Computed values

Ba3ZrTi2O9 (Pmm2), -2% uniaxial strain along [001] | DFT-HSE06 | calculated band gap: 3.6 eV
orthorhombic Ba5In4S7Te4 (Imm2), +2% biaxial strain parallel to (001) | DFT-PBEsol | calculated band gap: 1.0 eV [experimental value: unstrained Ba5In4S7Te4 (Imm2): band gap = 2.13 eV (optical absorption edge)]
CuI (P4/nmm) | DFT (LDA) | calculated band gap: 1.7 eV [experimental value: CuI (sphalerite, F-43m): band gap = 3.06 eV (298 K)]
rhombohedral Cd2SSe (R-3m), at 0.5 GPa | DFT-r2SCAN | calculated band gap: 0.2 eV
cubic K3Bi (Fm-3m) | revPBE+D3(BJ) | calculated band gap: 0.5 eV
Mg3ZnO4 (Pm-3m), +1.6% biaxial strain in the (001) plane, other dimensions held | HSE06@PBE | calculated band gap: 3.8 eV
Al8P7As (R3m), +1.5% biaxial strain in the (0001) plane | DFT-PBE | calculated band gap: 1.4 eV
monoclinic Hg3S2Te (C2), +2.4% biaxial strain parallel to (100) | DFT-HSE06 | calculated band gap: 1.2 eV
monoclinic TaWMoSi6 (Cm), [100]–[010] shear strain: +4.5% | DFT-r2SCAN | calculated band gap: 0.0 eV
trigonal Ga3Al3N5Sb (P3m1) | DFT-HSE06 | calculated band gap: 0.0 eV
MnZnTe2 (R-3m), +1.6% uniaxial strain along [0001] | DFT-PBEsol | calculated band gap: 0.0 eV [experimental value: unstrained MnZnTe2 (alloy, F-43m): optical gap = 2.0 eV (UV-vis-NIR absorption edge)]
rhombohedral BaZr3O6 (R32), at 5 GPa | RPBE | calculated band gap: 0.0 eV
tetragonal MgLaLuO4 (I4mm) | HSE06@PBE | calculated band gap: 4.6 eV
monoclinic Si8C5Ge3 (Pm), at 5 GPa | TPSS | calculated band gap: 0.0 eV
monoclinic ZrTiWSi6 (P2), -1.5% biaxial strain parallel to (001) | rev-vdW-DF2 | calculated band gap: 0.0 eV
tetragonal NbNiAl2 (I4/mmm) | DFT-PBEsol | calculated band gap: 0.0 eV
K2SnBr6 (P21/c), -0.5% biaxial strain in the (001) plane | HSE06@PBE | calculated band gap: 2.9 eV
SnGe3Si2N8 (Pm), +1% biaxial strain in the (001) plane | HSE06@PBE | calculated band gap: 3.5 eV
C15 YIr2 (Fd-3m), -1.5% biaxial strain in the (001) plane | LDA (VWN) | calculated band gap: 0.0 eV [experimental value: unstrained YIr2 (Fd-3m): band gap = 0 eV (a metal, no gap)]
Mg2Zn3S4Se (R3m) | DFT-PBEsol | calculated band gap: 1.7 eV
tetragonal ScCuCr2S4 (P4/mmm) | DFT-HSE06 | calculated band gap: 0.6 eV
orthorhombic Sr2SnS4 (Ama2), +1% axial strain in the [100] direction | HSE06@PBE | calculated band gap: 3.5 eV
orthorhombic W3MoO12 (Pmm2), +0.8% axial strain in the [010] direction | DFT-PBE | calculated band gap: 0.4 eV
trigonal InAl2P3 (P3m1), -1.2% biaxial strain parallel to (0001) | GW (G₀W₀@PBE) | calculated band gap: 1.8 eV